DFT results

DFT (r2SCAN) run on spinel zinc rhodate finished: volume = 11 Å³/atom [observed: volume = 11.12 Å³/atom (diffraction)]
DFT (r2SCAN) run on tetragonal chalcocite (dicopper sulfide) finished: volume = 15 Å³/atom [observed: volume = 15.02 Å³/atom (diffraction)]
r²SCAN+rVV10 run on MgSb4Se7 [P-3m1] finished: volume = 26 Å³/atom
r²SCAN+rVV10 run on monoclinic Zn2Sn2Sb3As [C2] finished: volume = 29 Å³/atom
r²SCAN+rVV10 run on PbNd2Si2Se8 [C2/c] finished: volume = 27 Å³/atom
HSEsol run on orthorhombic Sr3Al2As4 [Pnma] finished: volume = 26 Å³/atom
DFT (r2SCAN) run on cubic Mo3Pd [Pm-3n] finished: volume = 15 Å³/atom
r²SCAN+D4 run on 1T-titanium(IV) selenide finished: volume = 22 Å³/atom [observed: volume = 21.80 Å³/atom (diffraction)]